Mo2Ta (space group P-3m1, #164) was studied in MACE-MPA-0 (machine-learned potential), where its bulk modulus B equals 296 GPa. GeSi3 (space group P2/m, #10) (+1% uniaxial deformation along [100]) was studied in DFT-PBE, where its lowest zone-center optical phonon frequency (negative if imaginary) equals 76.93 1/cm. Within PET-OMAD-S (machine-learned potential), Na5Cl4I (space group P4/mmm) is found to have a lowest zone-center optical phonon frequency (negative if imaginary) of -62.19 1/cm. A nanosheet of As2Se3 was studied in revPBE+D3, where its E_f equals 0.0 eV atom⁻¹. Within DFT-PBE, As3BGa2 (space group Imm2, #44) (remark: without LO-TO splitting) is found to have an ω_max(Γ) of 588 1/cm. InS (space group Fm-3m, #225) was studied in DFT-r2SCAN, where its elastic tensor component C44 equals 18.59 GPa, its Poisson's ratio (Hill) equals 0.421, its polycrystalline P-wave velocity equals 3.853 km/s, its S-wave velocity of the polycrystalline material equals 1.427 km/s and its Debye characteristic temperature from elastic data equals 171.2 K. AgBr4CuRb (space group P42/mmc, #131) (-2% (100) biaxial strain) was studied in RPBE, where its D(E) averaged from about 0.4 eV below to about 0.4 eV above EF equals 0.301 states/eV per atom, its strain-induced change in total energy equals 1.833 meV/atom and its average in-plane stress (tensile positive) equals -0.462 GPa. Within DFT-PBEsol, SnPbGe2 (space group Pmm2) (remark: without LO-TO splitting) is found to have an ω_max(Γ) of 220 1/cm. A sheet of ZrTiSe4 (+1.6% biaxial strain in its plane) was studied in DFT-PBE, where its valence band maximum below the vacuum level equals 5.4 eV. Ga3Se2S (space group Cm) was studied in PBE0@PBE, where its calculated lowest direct bandgap equals 2.483 eV. α-Al2O3 (space group R-3c) (at 15 GPa) was studied in PET-MAD-S 1.6 (machine-learned potential), where its lowest zone-center optical phonon frequency (negative if imaginary) equals 335.7 1/cm. Experimentally, Ga2O3 (Ia-3) has a = 9.255 Å (film, X-ray diffraction). Experimentally, Ga2O3 (α, R-3c) has a density of 6.46 g/cm³. Within DFT-PBE, bixbyite Ga2O3 is found to have a density of 5.967 g/cm3, an average nearest-neighbor distance ⟨dNN⟩ of 1.969 Å, a length of lattice vector a of 9.415 Å and a mean distance d_avg of the 6 nearest atoms from the Ga site of 2.029 Å. Experimentally, unstrained P (orthorhombic A17 black phosphorus, Cmce) has a highest zone-centre phonon of 467 cm⁻¹ (Raman). P (space group Cmce, #64) (+2.4% (010) biaxial strain) was studied in PBE+D3(BJ) (remark: without LO-TO splitting), where its ω_max(Γ) equals 443 1/cm. When MnS (Fm-3m) is measured, the volume is 17.82 Å³/atom (diffraction). Within DFT (LDA), α-MnS (remark: not the ground state) is found to have a cell volume per atom of 15 Å³/atom. AlB2In3N6 (space group Cm, #8) (external pressure of 5 GPa) was studied in SCAN, where its electron effective mass equals 0.24 m0. Within PBE+D3(BJ), TaZrS3Te (space group P3m1) (at 0.5 GPa) is found to have a D(E) averaged from about 0.2 eV below to about 0.2 eV above EF of 0.526 states/eV per atom. Within DFT-r2SCAN, HfLaLiO6Ti (space group F-43m, #216) is found to have a calculated electronic band gap of 2.9 eV. TiGe2TaO6 (space group Fm-3m) (at 8 GPa) was studied in DFT-PBEsol, where its calculated electronic band gap equals 0.0 eV. Experiment gives Ge (Fd-3m) a volume of 22.63 Å³/atom (298 K, diffraction). Ge was studied in AM05, where its cell volume per atom equals 23 Å³/atom. Within r2SCAN+rVV10, Ag2MnNi (space group P4/mmm, #123) is found to have a total magnetic moment per atom of 1.1 μB per atom. AlHSiSr (space group P3m1, #156) (lattice fixed to that of SrAlGeH) was studied in DFT-PBEsol, where its VRH shear modulus G equals 40.96 GPa, its Hill Young's modulus EH equals 96.66 GPa, its elastic tensor component C11 equals 140.9 GPa, its elastic tensor component C12 equals 37.74 GPa and its elastic tensor component C13 equals 21.77 GPa. Within PET-OMAD-S (machine-learned potential), HgPbSTe (space group P4/mmm, #123) is found to have a cell volume per atom of 27 Å³/atom. Within MACE-MPA-0 (machine-learned potential), L12 Ni3Sn is found to have a polycrystalline P-wave velocity of 5.413 km/s, a S-wave velocity of the polycrystalline material of 2.926 km/s and a Debye characteristic temperature from elastic data of 414.6 K. AlIn3N4 (space group C2/m, #12) was studied in DFT-r2SCAN, where its electron effective mass equals 0.14 m0. Measurements on FeLiO4P (Pnma) find a saturation moment per atom of 0.6286 μB (orthorhombic olivine, single crystal, in a saturating field, 5 K, pulsed-field magnetization). Within LDA+U, FeLiO4P (space group Pnma, #62) (remark: not the ground state) is found to have a total magnetic moment per atom of 0.6 μB per atom. Measurements on GeN2Zn (Pna21) find a volume of 11.40 Å³/atom (diffraction). GeN2Zn (space group P-6m2, #187) was studied in DFT-PBEsol, where its cell volume per atom equals 11 Å³/atom. NbO6TiV (space group Cm, #8) (-1.5% (001) biaxial strain) was studied in MACE-MPA-0 (machine-learned potential), where its strain-induced change in total energy equals 3.851 meV/atom and its average in-plane stress (tensile positive) equals -3.283 GPa. Within TPSS, Ru6Si6Zr (space group P6/mmm, #191) (remark: doubtful: it includes the strain energy of another functional's geometry) is found to have an E_f of -0.5 eV atom⁻¹. As3Ga4In2N3 (space group P3m1, #156) was studied in LAK, where its D(E) averaged from about 0.4 eV below to about 0.4 eV above EF equals 0.272 states/eV per atom. BInP2 (space group R3m, #160) (-1.5% (10-10) biaxial strain) was studied in DFT (LDA), where its D(E) averaged from about 0.2 eV below to about 0.2 eV above EF equals 0.080 states/eV per atom. N3TaTi2 (space group P-6m2, #187) was studied in MACE-MPA-0 (machine-learned potential), where its E_f equals -1.3 eV atom⁻¹. Within PET-MAD-S 1.6 (machine-learned potential), Mo2NbSc (space group P2/m, #10) is found to have a cell volume per atom of 17 Å³/atom.